First-principles data

GdTiNbO6 (Pna21) by DFT-r2SCAN (remark: the magnetic order is undecided) -> largest atomic moment 6.88 μB, magnetisation 0.00 T, lead of parallel spins over the best other order -1 meV per magnetic atom
Ac3O4 (I-43d) by r2SCAN+rVV10 -> largest atomic moment 0.06 μB, magnetisation 0.09 T, size of the spin polarisation at Fermi level 67 %
Ti3O5 (C2/m) by r2SCAN+U -> largest atomic moment 0.59 μB, magnetisation 0.00 T, lead of parallel spins over the best other order -65 meV per magnetic atom
VLiO2 (Cmc21) by r2SCAN+U -> largest atomic moment 1.46 μB, magnetisation 0.00 T, lead of parallel spins over the best other order -59 meV per magnetic atom
BeMn2B (Amm2) by DFT-r2SCAN -> largest atomic moment 2.52 μB, magnetisation 1.50 T, size of the spin polarisation at Fermi level 28 %, lead of parallel spins over the best other order 32 meV per magnetic atom
NiMnAs (P-62m) by DFT-r2SCAN -> largest atomic moment 3.79 μB, magnetisation 0.00 T, size of the spin polarisation at Fermi level 0.00 %, lead of parallel spins over the best other order -24 meV per magnetic atom
spinel Cu2GeO4 (I41/amd) by r2SCAN+U -> largest atomic moment 0.71 μB, magnetisation 0.00 T, lead of parallel spins over the best other order -13 meV per magnetic atom; vs experimental value: ordered moment 0.89 μB (for Cu, 2 K, neutron powder diffraction)
SnTi2Cu2O8 (C2/m) by r2SCAN+U -> largest atomic moment 0.71 μB, magnetisation 0.00 T, lead of parallel spins over the best other order -6 meV per magnetic atom
Mn4CdS5 (I4/m) by DFT-r2SCAN -> largest atomic moment 4.32 μB, magnetisation 0.00 T, lead of parallel spins over the best other order -87 meV per magnetic atom
ramsdellite MnO2 (Pnma) by r2SCAN+U -> largest atomic moment 2.59 μB, magnetisation 0.00 T, lead of parallel spins over the best other order -25 meV per magnetic atom; vs experimental value: MnO2 (P42/mnm): ordered moment 2.34 μB (for Mn)
AlFeF5 (Immm) by r2SCAN+U -> largest atomic moment 3.42 μB, magnetisation 0.00 T, lead of parallel spins over the best other order -1 meV per magnetic atom
VZnN2 (I-42d) by DFT-r2SCAN -> largest atomic moment 0.83 μB, magnetisation 0.25 T, lead of parallel spins over the best other order 61 meV per magnetic atom
AlMnBO4 (Pnma) by r2SCAN+U -> largest atomic moment 4.21 μB, magnetisation 0.00 T, lead of parallel spins over the best other order -12 meV per magnetic atom
VLiS2 (P31m) by DFT-r2SCAN (remark: the magnetic order is undecided) -> largest atomic moment 1.75 μB, magnetisation 0.37 T, lead of parallel spins over the best other order 0.0 meV per magnetic atom
CoOCl (Pmmn) by r2SCAN+U+rVV10 -> largest atomic moment 2.82 μB, magnetisation 0.00 T, lead of parallel spins over the best other order -216 meV per magnetic atom
Mn5CoO4 (P4mm) by DFT-r2SCAN (remark: the magnetic order is undecided) -> largest atomic moment 4.04 μB, magnetisation 0.55 T, size of the spin polarisation at Fermi level 4 %, lead of parallel spins over the best other order -57 meV per magnetic atom
V5PS3 (Cm) by DFT-r2SCAN (remark: the magnetic order is undecided) -> largest atomic moment 0.89 μB, magnetisation 0.00 T, size of the spin polarisation at Fermi level 0.00 %, lead of parallel spins over the best other order -8 meV per magnetic atom
Mo2FeBa3O9 (P4/mmm) by DFT-r2SCAN -> largest atomic moment 3.78 μB, magnetisation 0.00 T, size of the spin polarisation at Fermi level 0.00 %, lead of parallel spins over the best other order -162 meV per magnetic atom
Ru2Pb2O7 (Ima2) by DFT-r2SCAN -> largest atomic moment 1.14 μB, magnetisation 0.00 T
Cr5O12 (Pbcn) by r2SCAN+U -> largest atomic moment 2.33 μB, magnetisation 0.00 T, lead of parallel spins over the best other order -12.4 meV per magnetic atom
Cs5NiO6 (P-1) by r2SCAN+U (remark: the magnetic order is undecided) -> largest atomic moment 0.72 μB, magnetisation 0.04 T, size of the spin polarisation at Fermi level 99 %, lead of parallel spins over the best other order 0.0 meV per magnetic atom
ScPt2Be3 (P6/mmm) by DFT-r2SCAN -> largest atomic moment 0.13 μB, magnetisation 0.06 T, size of the spin polarisation at Fermi level 25 %, lead of parallel spins over the best other order 15 meV per magnetic atom
Magnéli phase Ti7O13 by r2SCAN+U (remark: the magnetic order is undecided) -> largest atomic moment 0.58 μB, magnetisation 0.05 T, lead of parallel spins over the best other order -3 meV per magnetic atom
Be5Ni3Co (P-31m) by DFT-r2SCAN (remark: the magnetic order is undecided) -> largest atomic moment 0.37 μB, magnetisation 0.00 T, size of the spin polarisation at Fermi level 0.00 %, lead of parallel spins over the best other order -2 meV per magnetic atom
K2NiF4-type RuBa2O4 (I4/mmm) by DFT-r2SCAN (remark: the magnetic order is undecided) -> largest atomic moment 1.15 μB, magnetisation 0.22 T, size of the spin polarisation at Fermi level 92 %, lead of parallel spins over the best other order 3 meV per magnetic atom
WVCrO6 (P42nm) by r2SCAN+U -> largest atomic moment 2.42 μB, magnetisation 0.00 T, lead of parallel spins over the best other order -6 meV per magnetic atom
Ru2NiTe6 (P-3) by DFT-r2SCAN -> largest atomic moment 0.98 μB, magnetisation 0.00 T, size of the spin polarisation at Fermi level 4 %
MoTl3F6 (C2/m) by r2SCAN+U (remark: the magnetic order is undecided) -> largest atomic moment 1.74 μB, magnetisation 0.18 T, lead of parallel spins over the best other order 0.0 meV per magnetic atom
Fe4Co8Ga3Ge (R-3m) by DFT-r2SCAN -> largest atomic moment 2.99 μB, magnetisation 1.35 T, size of the spin polarisation at Fermi level 40 %, lead of parallel spins over the best other order 92 meV per magnetic atom
Al8Fe3Mg9Si12O48 (C2) by r2SCAN+U (remark: the magnetic order is undecided) -> largest atomic moment 3.56 μB, magnetisation 0.06 T, lead of parallel spins over the best other order -1 meV per magnetic atom
Li2VO2Cl (C2/m) by r2SCAN+U -> largest atomic moment 1.55 μB, magnetisation 0.00 T, lead of parallel spins over the best other order -16 meV per magnetic atom
SrMnTh2N5 (I4/mcm) by DFT-r2SCAN -> largest atomic moment 1.41 μB, magnetisation 0.00 T, lead of parallel spins over the best other order -15 meV per magnetic atom